Calculated properties

r²SCANh gives cubic BaTiO3 in Pm-3m (+1.6% biaxial strain in the (001) plane, other dimensions held) a calculated band gap of 2.85 eV. In experiments on unstrained BaTiO3 (Pm-3m), the band gap is 3.41 eV (thermal gap from high-temperature equilibrium conductivity (above 600 C), conductivity minimum vs PO2).

PBE0 gives RuSe$_{2}$ in Pnnm (uniaxial [010] strain of -2.4%, laterally clamped) a calculated band gap of 2.07 eV. Experimentally, unstrained RuSe2 (Pa-3) has a band gap of 0.9 eV.

HSE06@PBE predicts that Li2SnWO6 in P4/m has a calculated band gap of 3.95 eV.

GW (G₀W₀@PBE) gives InBN2 in R3m a calculated band gap of 1.52 eV.

LDA predicts that SnSrK$_{2}$Br$_{6}$ in P4/m (at a pressure of 4 GPa) has a calculated band gap of 1.42 eV.

r²SCAN+D3(BJ)-ATM predicts that rhombohedral double perovskite TaBiBa$_{2}$O$_{6}$ has a calculated band gap of 2.89 eV. Measurements on TaBiBa2O6 (R-3) find a band gap of 3.2 eV (film, 40 nm, optical absorption).

PBE+SOC predicts that MoWN$_{2}$ in Pmm2 ((010)-plane biaxial strain: -1%) has a calculated band gap of 0.00 eV.

GGA-PBEsol predicts that HfNb2N3 in I4/mmm (+2% uniaxial strain along [001]) has a calculated band gap of 0.00 eV.

GGA-PBE gives BaSrZr2O6 in P4/mmm (-0.75% biaxial strain in the (001) plane) a calculated band gap of 3.21 eV.

HSEsol predicts that wurtzite BeTe ((0001)-plane biaxial strain: +1.5%) has a calculated band gap of 2.88 eV. As measured, unstrained BeTe (zincblende, F-43m) has a band gap of 2.7 eV.

HSE06@PBE gives Sb2AsClI2 in Pmc21 a calculated band gap of 0.83 eV.

HSE03 predicts that KScHf2O6 in Amm2 has a calculated band gap of 4.91 eV.

PBE0@PBE gives HfZrO4 in Cmmm (-3% biaxial strain in the (001) plane, other dimensions held) a calculated band gap of 6.66 eV.

GGA-PBEsol predicts that Ga$_{6}$P$_{4}$SbAs in Pm ((001)-plane biaxial strain: -3.6%) (remark: doubtful: the gap is so narrow that the bands may be crossed or inverted) has a calculated band gap of 0.13 eV.

PBE+U predicts that Cu$_{3}$AsP$_{2}$Cl$_{2}$ in Fmm2 (at a pressure of 6 GPa) has a calculated band gap of 0.00 eV.

GGA-PBE predicts that α-cristobalite SiO$_{2}$ (uniaxially strained by -1.2% along [100]) has a calculated band gap of 5.98 eV. Measurements on unstrained SiO2 (phase not stated) find a band gap of 9.2 eV.

vdW-DF-cx predicts that cubic perovskite NiKF$_{3}$ in Pm-3m has a calculated band gap of 1.22 eV. Experiment gives NiKF3 (Pm-3m) a band gap of 6.2 eV (cubic perovskite, approximate value).

HSEsol gives TiO2 in P3221 a calculated band gap of 5.04 eV. As measured, TiO2 (phase not stated) has a band gap of 3.03 eV (0 K, direct).

HSE06@PBE gives wurtzite MgO in P63mc (+1% biaxial strain in the (10-10) plane) a calculated band gap of 4.96 eV. Measurements on unstrained MgO (Fm-3m) find a band gap of 7.7 eV (approximate).

GGA-PBE gives beta-SiC (uniaxial [110] strain of +3.6%, laterally clamped) a calculated band gap of 1.12 eV. Experiment gives unstrained SiC (3C, F-43m) a band gap of 2.2 eV (bulk).

GGA-PBEsol gives Nb$_{2}$CO in R-3m (uniaxially strained by +2% along [1-100]) a calculated band gap of 0.00 eV.

LDA predicts that Nb$_{4}$TaN$_{5}$ in Amm2 has a calculated band gap of 0.00 eV.

PBE0@PBE gives ZrHfCl$_{8}$ in P2 a calculated band gap of 5.98 eV.

HSE06@PBE predicts that β-TaNO in P21/c (+0.75% uniaxial strain along [100]) has a calculated band gap of 3.34 eV. Experimentally, unstrained TaNO (P21/c) has a band gap of 2.5 eV (approximate value).

GGA-PBE predicts that Pt6GeSi2 in P31m (at 2 GPa) has a calculated band gap of 0.00 eV.

LDA predicts that Nb$_{3}$TaN$_{4}$ in P-6m2 has a calculated band gap of 0.00 eV.

HSE06+D3(BJ)-ATM gives In$_{4}$S$_{3}$Se$_{3}$ in P2/m ((001)-plane biaxial strain: +3%) a calculated band gap of 0.76 eV.

rev-vdW-DF2 gives ZrBaO$_{2}$ in R3m (uniaxial [0001] strain of -3%, laterally clamped) a calculated band gap of 0.00 eV.

TPSS gives Zr3Si3N8 in R3 (+1.6% uniaxial strain along [0001], other dimensions held) a calculated band gap of 2.47 eV.

revPBE+D3(BJ) gives Zn$_{2}$CdS$_{3}$ in P3m1 (uniaxially strained by -3.6% along [1-100]) a calculated band gap of 1.42 eV.

GGA-PBEsol gives AlScO$_{3}$ in R3c ((0001)-plane biaxial strain: -1.5%) a calculated band gap of 4.86 eV.

RPBE predicts that cubic BAs ((001)-plane biaxial strain: -2.4%) has a calculated band gap of 1.17 eV. In experiments on unstrained BAs (cubic (zinc blende), F-43m), the band gap is 1.82 eV (single crystal, 300 K, UV-visible absorption).